Within PBE+U, Co2MnO5 (cobalt manganese oxide) [C2/c] is found to have an E_f of -1.43 eV atom⁻¹.

B2 TiRu [Pm-3m] was studied in LAK, where its E_f equals -0.89 eV atom⁻¹. Measurements on it find a formation enthalpy of -154 kJ/mol (by calorimetry).

Within DFT (PBE), NbSbI [P-6m2] (remark: doubtful: it includes the strain energy of another functional's geometry) is found to have an E_f of -0.05 eV atom⁻¹.

Within DFT (PBEsol), RuNiSi2 (ruthenium nickel silicide) [Pmn21] (remark: doubtful: it includes the strain energy of another functional's geometry) is found to have an E_f of -0.64 eV atom⁻¹.